According to r²SCAN+D3(BJ), InSiTe$_3$ (space group P$\bar{3}$1m) has a calculated largest gap near E$_F$ of 0.738 eV and a calculated occupied-unoccupied gap of 0.738 eV.

According to HISS, $\mathrm{Rh_{Zn}}$ in zinc-blende ZnS (space group F$\bar{4}$3m) (dopant: Rh, 3.7%) has a calculated largest gap near E$_F$ of 2.740 eV, a calculated occupied-unoccupied gap of 2.740 eV, a total spin magnetic moment of the cell of 3 μB and a max. atomic spin moment m$_s$ of 1.941 μB. Experimentally, undoped ZnS (cubic, F-43m) has a band gap of 3.8 eV (single crystal).

According to HSE12s, $\mathrm{v_{Li}}^{0}$ in LiFeO$_3$ (space group R$\bar{3}$) (40 atoms per supercell) has a calculated largest gap near E$_F$ of 1.602 eV, a calculated occupied-unoccupied gap of 0.000 eV, a total spin magnetic moment of the cell of 1 μB and a max. atomic spin moment m$_s$ of 3.257 μB.

According to TASK, NaGaGeS$_4$ (space group I$\bar{4}$) has a calculated largest gap near E$_F$ of 4.071 eV and a calculated occupied-unoccupied gap of 4.071 eV.

At the r2SCAN level, $\mathrm{Te_{Se}}^{0}$ (site 1 of 4) in Cd$_6$SSe$_4$Te (space group Cm) (36 atoms per supercell) shows a calculated largest gap near E$_F$ of 0.877 eV and a calculated occupied-unoccupied gap of 0.877 eV.

At the HSE06 level, Cd$_5$Se$_4$Te (space group I$\bar{4}$) shows a calculated largest gap near E$_F$ of 1.449 eV and a calculated occupied-unoccupied gap of 1.449 eV. Experimentally, CdSe0.8Te0.2 (alloy, P63mc) has a band gap of 1.56 eV (film, optical absorption).

According to TASK, $\mathrm{Ag_{Cd}}$ in MgCdHg$_2$Se$_4$ (space group I$\bar{4}$2m) (1 in every 4 substituted) has a calculated largest gap near E$_F$ of 1.213 eV and a calculated occupied-unoccupied gap of 0.000 eV.

According to DSH, Cs2PdI2Cl4 (space group I4/mmm) has a calculated largest gap near E$_F$ of 1.845 eV and a calculated occupied-unoccupied gap of 1.845 eV.

According to HSE06, CsLi$_2$H$_3$O$_3$ (space group P2$_1$/m) has a calculated largest gap near E$_F$ of 5.923 eV and a calculated occupied-unoccupied gap of 5.923 eV.

According to r²SCAN+D4, Mg$_2$Cd$_2$SeTe$_3$ (space group C2) has a calculated largest gap near E$_F$ of 1.683 eV and a calculated occupied-unoccupied gap of 1.683 eV.

According to DD-r²SCANH, $\mathrm{Ru_{As}}$ in InAsS$_4$ (space group I$\bar{4}$) (1 in every 5 substituted) has a calculated largest gap near E$_F$ of 1.879 eV, a calculated occupied-unoccupied gap of 1.879 eV, a total spin magnetic moment of the cell of 1 μB and a max. atomic spin moment m$_s$ of 0.536 μB.

At the HSE06 level, Ti substituting for In (site 8 of 8) in In8As5Sb3 (space group Pm) (1 in 16) (remark: doubtful: the cell isn't fully relaxed) shows a calculated largest gap near E$_F$ of 0.262 eV, a calculated occupied-unoccupied gap of 0.262 eV, a total spin magnetic moment of the cell of 1 μB and a max. atomic spin moment m$_s$ of 0.926 μB.

At the sX-LDA level, CsIn5S8 (space group C2/m) shows a calculated largest gap near E$_F$ of 1.903 eV and a calculated occupied-unoccupied gap of 1.903 eV.

According to HSE06, $\mathrm{v_{Na}}^{0}$ in K$_3$NaZn$_2$Sn$_2$ (space group Pm) (32 atoms per supercell) (remark: doubtful: the moment doesn't fit the electron count, so bands are partly filled on this k-mesh) has a calculated largest gap near E$_F$ of 0.317 eV, a calculated occupied-unoccupied gap of 0.000 eV, a total spin magnetic moment of the cell of 0.750 μB and a max. atomic spin moment m$_s$ of 0.127 μB.

At the HISS level, $\mathrm{v_{O}}^{0}$ (next to 2 Mg and 2 Zr) in Mg$_2$ZrO$_4$ (space group C2/m) (42 atoms per supercell) shows a calculated largest gap near E$_F$ of 3.555 eV and a calculated occupied-unoccupied gap of 2.604 eV.

At the GW (G₀W₀@PBEsol) level, Ba$_2$ZrSnO$_6$ (space group P4/mmm) shows a calculated largest gap near E$_F$ of 5.088 eV and a calculated occupied-unoccupied gap of 5.088 eV. When BaZr0.5Sn0.5O3 (alloy, Pm-3m) is measured, the band gap is 4.2 eV (UV-vis diffuse reflectance at room temperature).

According to r2SCAN, $\mathrm{Be_{Si}}$ in zinc-blende SiGe (1 in every 16 substituted) has a calculated largest gap near E$_F$ of 0.636 eV and a calculated occupied-unoccupied gap of 0.000 eV. In experiments on Si0.5Ge0.5 (alloy, amorphous), the optical gap is 1.43 eV (film, hydrogenated a-Si,Ge:H, about 50 at.% Ge, magnetron sputtered, Tauc plot).

At the DD-r²SCANH level, $\mathrm{N_{O}}$ (site 3 of 4) in CuInW$_2$O$_8$ (space group P2) (1 in every 16 substituted) shows a calculated largest gap near E$_F$ of 0.845 eV, a calculated occupied-unoccupied gap of 0.268 eV, a total spin magnetic moment of the cell of 1 μB and a max. atomic spin moment m$_s$ of 0.578 μB.

At the HSE06 level, roquesite (copper indium sulfide) shows a calculated largest gap near E$_F$ of 1.241 eV and a calculated occupied-unoccupied gap of 1.241 eV. In the lab, it shows a band gap of 1.57 eV.

According to HSE06, $\mathrm{Al_{Si}}$ in pyrite-type SiN$_2$ (1 in every 8 substituted) has a calculated largest gap near E$_F$ of 6.359 eV and a calculated occupied-unoccupied gap of 0.000 eV.

At the HSE06 level, $\mathrm{v_{Br}}^{0}$ in Cs$_2$BrClF$_2$ (space group I4mm) (30 atoms per supercell) (remark: doubtful) shows a calculated largest gap near E$_F$ of 2.796 eV.

According to HSE06, Ba$_2$SrHf$_2$O$_7$ (space group I4/mmm) has a calculated largest gap near E$_F$ of 5.152 eV and a calculated occupied-unoccupied gap of 5.152 eV.

At the r²SCAN0 level, Sr$_3$IrO$_6$ (space group P2$_1$/c) (remark: not the ground state) shows a calculated largest gap near E$_F$ of 2.854 eV, a calculated occupied-unoccupied gap of 2.854 eV and a max. atomic spin moment m$_s$ of 1.521 μB.

According to HSE06, a vanadium-on-Hf substitution in Hf$_2$MoO$_6$ (space group C2/m) (dopant: V, 12.5%) has a calculated largest gap near E$_F$ of 1.345 eV, a calculated occupied-unoccupied gap of 1.345 eV, a total spin magnetic moment of the cell of 9 μB and a max. atomic spin moment m$_s$ of 1.706 μB.

At the r²SCANh level, perovskite YVO$_3$ (space group Pnma) shows a calculated largest gap near E$_F$ of 1.670 eV, a calculated occupied-unoccupied gap of 1.670 eV and a max. atomic spin moment m$_s$ of 1.634 μB. When it is measured, the optical gap is 1.6 eV (at a low temperature, by spectroscopic ellipsometry, on a single crystal) and the ordered moment is 1.72 μB (low-temperature perovskite phase (below 75 K), single crystal, for V, neutron diffraction magnetic refinement).

At the HISS level, NaAlSe$_2$ (space group C2/m) shows a calculated largest gap near E$_F$ of 4.026 eV and a calculated occupied-unoccupied gap of 4.026 eV.

At the HSE06 level, $\mathrm{I_{Te}}$ (next to 1 Cd and 3 Hg) in Cd$_3$HgS$_2$Te$_2$ (space group R3m) (1 in every 8 substituted) shows a calculated largest gap near E$_F$ of 0.563 eV and a calculated occupied-unoccupied gap of 0.000 eV.

According to PBE0, $\mathrm{Cl_{I}}$ (site 1 of 2) in Ba$_4$PbSeI$_2$ (space group P2/m) (1 in every 8 substituted) (remark: doubtful) has a calculated largest gap near E$_F$ of 0.846 eV and a calculated occupied-unoccupied gap of 0.846 eV.

At the TASK level, $\mathrm{v_{Sn}}^{0}$ (3-fold site) in KNaSn$_2$Cl$_6$ (space group R3) (30 atoms per supercell) shows a calculated largest gap near E$_F$ of 2.359 eV and a calculated occupied-unoccupied gap of 2.359 eV.

According to r2SCAN, Rb4KF5 (space group Immm) has a calculated largest gap near E$_F$ of 6.438 eV and a calculated occupied-unoccupied gap of 6.438 eV.

According to DD-r²SCANH, Pb$_3$SSe$_2$ (space group C2/c) has a calculated largest gap near E$_F$ of 0.890 eV and a calculated occupied-unoccupied gap of 0.890 eV.

At the HSE06 level, $\mathrm{Cr_{Al}}$ in beta-aluminium titanate (dopant: Cr, 12.5%) shows a calculated largest gap near E$_F$ of 3.887 eV, a calculated occupied-unoccupied gap of 3.887 eV, a total spin magnetic moment of the cell of 3 μB and a max. atomic spin moment m$_s$ of 2.531 μB.